Formula; Symmetry; Case; expt.; Method; Remark; Calculated band gap [eV]
Nb2AsP; Pc; +0.75% uniaxial strain along [001]; -; DFT-PBEsol; -; 0.0
Ga4Al2As5Sb; Pm; -; -; RPBE+D3; -; 0.3
ordered WSe0.25Te1.75; P3m1; +2% biaxial strain in the (0001) plane; -; DFT-PBE; -; 0.3
HfZrTaSe6; -; nanosheet, +0.75% biaxial strain in its plane; -; DFT-PBE; -; 0.0
Cd3SeTe2; P3m1; at 3 GPa; -; PBE+D3; -; 0.4
ordered Hf0.5Ti0.5O2; Pmmm; +4.5% shear strain between [001] and [100]; Hf0.5Ti0.5O2 (orthorhombic, Pbcn): optical gap = 3.42 eV (nanostructure, nanocrystalline sputtered film, allowed indirect transition, optical transmission); DFT-r2SCAN; -; 2.3
V2GeO4F2; Pnma; +1% biaxial strain in the (100) plane; -; DFT-HSE06; -; 3.1
ordered Ba0.5Sr0.5Hf0.5Zr0.5O3; F-43m; -; -; DFT (LDA); -; 3.3
ScIr6AsP3; P-6; -; -; DFT-PBEsol; -; 0.0
SnSiO4; P21; +3.6% uniaxial strain along [100]; -; AM05; -; 2.4
ordered Mo0.75W0.25Se2; Pmm2; +1.5% biaxial strain in the (010) plane; -; PBE0; -; 1.9
ordered AlP0.5As0.5; P-4m2; +2.4% biaxial strain in the (001) plane; -; GW (G0W0@PBE); -; 1.9
WSSe; P-3m1; -1.5% uniaxial strain along [11-20]; WSSe (P3m1): optical gap = 1.89 eV (film, 1 layer, 4 K, reflectance contrast and photoluminescence); optB88-vdW; -; 0.9
Pb3S2Se; P-3m1; +1.5% uniaxial strain along [0001], other dimensions held; -; PBEsol0; -; 1.2
B4N3Sb; P-6m2; -; -; WC; -; 0.0
alpha-Ga2O3; R-3c; +1.5% uniaxial strain along [1-100]; unstrained Ga2O3 (α, corundum, R-3c): band gap = 5.1 eV; DFT-PBE; -; 2.7
TiRuNi2Si8; Cmmm; -; -; revPBE; -; 0.0
c-HfO2; -; -; HfO2 (amorphous): band gap = 5.7 eV (electron energy loss spectroscopy); DFT (LDA); -; 3.6
alpha-CsPbBr3; -; +1.5% biaxial strain in the (001) plane, other dimensions held; -; GW (G0W0@PBE); -; 2.3
YTaO4; P-4m2; at 2.5 GPa; YTaO4 (phase not stated) at ambient pressure: optical gap = 5.0 eV (luminescence excitation spectrum); mBJ; -; 3.9
ordered Al0.5Ga0.5N; R-3m; -; -; HSE06@PBE; -; 3.4
ordered In0.5Ga0.25Al0.25N; Pm; +2% biaxial strain in the (010) plane; -; PBE0@PBE; -; 2.2
Cd6SeSTe4; P3; -2.4% uniaxial strain along [1-100]; -; PBE0@PBE; -; 1.7
MgCu3O4; P3m1; -; -; PW91; -; 0.0
TiAuCu2; P4/mmm; -3% biaxial strain in the (001) plane; -; DFT (LDA); -; 0.0
ordered Mg0.5Hg0.25Zn0.25Se; P4mm; -; -; DFT-PBEsol; -; 0.0
W2Se3Te; P3m1; -0.5% biaxial strain in the (0001) plane; -; GW (G0W0@PBE); -; 1.2
Cu3SbS4; I-43m; -; Cu3SbS4 (famatinite, I-42m): band gap = 0.74 eV (298 K); DFT (LDA); -; 0.0
Ba2PCl; R-3m; +1.6% uniaxial strain along [11-20]; -; WC; -; 1.0
PbAs2S4; Pnma; +0.75% biaxial strain in the (010) plane; -; PBEsol0; doubtful: the k-points may have missed a band edge, or a crossing of bands; 2.1
19H-SiC; -; +4.5% uniaxial strain along [0001]; unstrained SiC (6H, P63mc): band gap = 3.02 eV (298 K); SCAN; -; 2.1
Sn3PO4F3; R3; +1% biaxial strain in the (0001) plane; Sn3PO4F3 (R3): optical gap = 4.31 eV (at room temperature, by diffuse reflectance, on a powder); HSE06@PBE; -; 4.9